W2RhIr2B5 (space group Imm2) by DFT (r2SCAN) => ρ_calc 14.27 g/cm^3, energy relative to competing phases 12 meV/atom, cohesive energy per atom 7.03 eV per atom, density of states at the Fermi energy 0.29 per eV per atom
Ca7Si2Sb2 (space group R-3m) by diffusion Monte Carlo on cohesion (with LDA's fixed nodes, against r2SCAN) => DMC correction to the cohesive energy -0.22 eV per atom
CuGaBr₄ (space group P4̄2c, #112) by hybrid DFT (HSE06) => calculated minimum direct band gap 3.11 eV
KPF6 (space group R-3m) by DFT-PBE => magnetization M 0.00 μB per atom
K₃Gd₂Ir₂O₈ (space group P2, #3) by DFT (r2SCAN) => largest site-resolved magnetic moment 6.82 μB, magnetization 0.66 T, absolute spin polarisation at the Fermi level 100 %
NaSbTe₂ (space group R3̄m, #166) by r2SCANh => magnetization M 0.00 μB per atom
EuOCl (space group P4/nmm) by r2SCAN+rVV10 => formation energy from the elements -2.52 eV per atom
Re₃Os₆Pd (space group Amm2, #38) by DFT (r2SCAN) => shear modulus μ 231 GPa, modulus of elasticity 579 GPa
Na₈Li₂₅F₃₃ (space group I4/mmm, #139) by r2SCAN+rVV10 => magnetization M 0.00 μB per atom
1212-type TlBa₂PrCu₂O₇ by a test of r2SCAN's magnetic order (no splitting calculated) => HSE06 mean altermagnetic band splitting 0.000 eV
Ca₂LaAl₄B₁₂ (space group P4/mmm, #123) by DFT-PBE => incompressibility 113 GPa
Na₂CuV₂F₁₄ (space group P1̄, #2) by r2SCAN+U+rVV10 => mean atomic volume 12.6 A^3/atom
KAu(CN)2 (space group R-3m) by DFT (r2SCAN) => magnetization M 0.00 μB per atom
EuSi₂ (space group P3̄m1, #164) by DFT (r2SCAN) => incompressibility 62 GPa
MnCoSb (space group R-3m) by DFT (r2SCAN) => magnetization M 1.41 μB per atom; vs lab value: MnCoSb (Fm-3m): saturation moment per atom 1.333 μB (magnetization)
RaLa₂CoO₅ (space group Immm, #71) by r2SCAN+U => ρ_calc 7.45 g/cm^3, energy relative to competing phases -27 meV/atom
PdAuSn₈ (space group C222, #21) by DFT (r2SCAN) => mean atomic volume 24.8 A^3/atom
Co₅Ni₃B₇ (space group Pmm2, #25) by DFT (r2SCAN) => largest site-resolved magnetic moment 0.93 μB, magnetization 0.00 T, absolute spin polarisation at the Fermi level 0.0 %, energy advantage of parallel spin alignment over the best alternative arrangement -22 meV per magnetic atom
HgO (space group I4/m, #87) by r2SCAN+rVV10 => magnetization M 0.00 μB per atom
Na₃AuO (space group Pm3̄m, #221) by r2SCAN+rVV10 => formation energy from the elements -0.90 eV per atom
LiPtAl₂ (space group Fm3̄m, #225) by a learned potential => ΔE from this crystal to the lowest-energy alternative found by structure search (both optimized with a machine-learned interatomic potential) 89 meV/atom
Rb₃ZnH₅ (space group I4/mcm, #140) by DFT (r2SCAN) => mean atomic volume 19.8 A^3/atom
Na₄CuMn₅O₁₀ (space group C2/m, #12) by DFT (r2SCAN) => ρ_calc 4.65 g/cm^3, energy relative to competing phases 52 meV/atom, cohesive energy per atom 4.55 eV per atom
GdMg₈ (space group P3̄m1, #164) by DFT-PBE => ρ_calc 2.69 g/cm^3, cohesive energy per atom 1.75 eV per atom, density of states at the Fermi energy 0.53 per eV per atom